Calculated properties

[PET-OMat-S (machine-learned potential)] SnSi5Ge6 in P3m1, #156, +1.5% biaxial strain in the (0001) plane: V/N = 23.7 Å3/atom
[DFT-PBE] monoclinic BaBiO3 in C2/m, #12, +3% biaxial strain in the (100) plane: V/N = 17.8 Å3/atom; vs experiment: unstrained BaBiO3 (C2/m): volume 16.35 Å³/atom (diffraction)
[DFT-PBEsol] trigonal Te in P3221, +1.6% uniaxial strain along [1-100]: V/N = 32.3 Å3/atom; vs experiment: unstrained Te (P3221): volume 33.77 Å³/atom (diffraction)
[MACE-MPA-0+D3(BJ) (machine-learned potential)] Sn3S4Se2 in P-3m1, #164, +1.5% biaxial strain in the (0001) plane: V/N = 24.2 Å3/atom
[r2SCAN+rVV10] SnMoS4 in P2/m, #10: V/N = 20.9 Å3/atom
[DFT-PBEsol] tetragonal CaTiO3 in I4/mcm, #140, +1.2% biaxial strain in the (001) plane: V/N = 11.2 Å3/atom; vs experiment: unstrained CaTiO3 (I4/mcm): volume 11.76 Å³/atom (298 K, diffraction)
[DFT-PBEsol] willemite-II Si3N4, at 4 GPa: V/N = 9.5 Å3/atom; vs experiment: Si3N4 (P63/m) at ambient pressure: volume 10.40 Å³/atom (295 K, diffraction)
[rVV10] GaB3N2As2 in Pmm2, #25: V/N = 14.7 Å3/atom
[DFT (r2SCAN)] rhodochrosite (MnCO3) in R-3c, #167 (remark: not the ground state): V/N = 10.3 Å3/atom; vs experiment: volume 10.28 Å³/atom (diffraction)
[DFT-PBE] GeSc2Te4 in R-3m, #166: V/N = 32.4 Å3/atom
[MACE-MPA-0 (machine-learned potential)] ordered Ge0.5Si2.5N4 in I-4, #82, +3% biaxial strain in the (001) plane: V/N = 10.3 Å3/atom
[PET-OMat-S (machine-learned potential)] Ta2NbP3 in P3m1, #156 (remark: doubtful: it relaxed to a cell whose proportions differ from the given one's by over 8%): V/N = 19.2 Å3/atom
[DFT-PBE] wurtzite InN in P63mc: V/N = 16.3 Å3/atom; vs experiment: volume 15.39 Å³/atom (diffraction)
[DFT-PBE] CrB-type CaSi in Cmcm, #63: V/N = 23.8 Å3/atom; vs experiment: volume 24.22 Å³/atom (diffraction)
[DFT-PBEsol] alpha-Sn2P2O7 in P21/c, #14: V/N = 15.1 Å3/atom; vs experiment: Sn2P2O7 (P-1): volume 15.01 Å³/atom (93 K, diffraction)
[MACE-MPA-0 (machine-learned potential)] KBiZr2O6 in Pmm2, #25: V/N = 15.1 Å3/atom
[SevenNet-0 (machine-learned potential)] Hf2N2O in I4/mmm, #139: V/N = 17.4 Å3/atom
[PET-OMAD-S (machine-learned potential)] ordered Sn0.875Si0.125 in P3m1, #156, +1.5% biaxial strain in the (10-10) plane: V/N = 33.3 Å3/atom
[DFT-PBEsol] BiTiO3 in R3m, #160: V/N = 12.4 Å3/atom
[DFT-PBE] Fe5CoSe6 in P-3m1, #164, +1.5% uniaxial strain along [11-20]: V/N = 15.9 Å3/atom
[PW91] cubic BaSnO3 in Pm-3m: V/N = 14.7 Å3/atom; vs experiment: volume 13.87 Å³/atom (diffraction)
[SevenNet-0+D3(BJ) (machine-learned potential)] ordered Ge0.25Si0.75O2 in P312, #149, P312 order with 38% unlike pairs: V/N = 16.1 Å3/atom
[DFT (r2SCAN)] Hf3SiO8 in P2/m, #10, at 10 GPa: V/N = 10.8 Å3/atom
[SevenNet-l3i5 (machine-learned potential)] Sr2ZrTiO6 in P4mm: V/N = 13.7 Å3/atom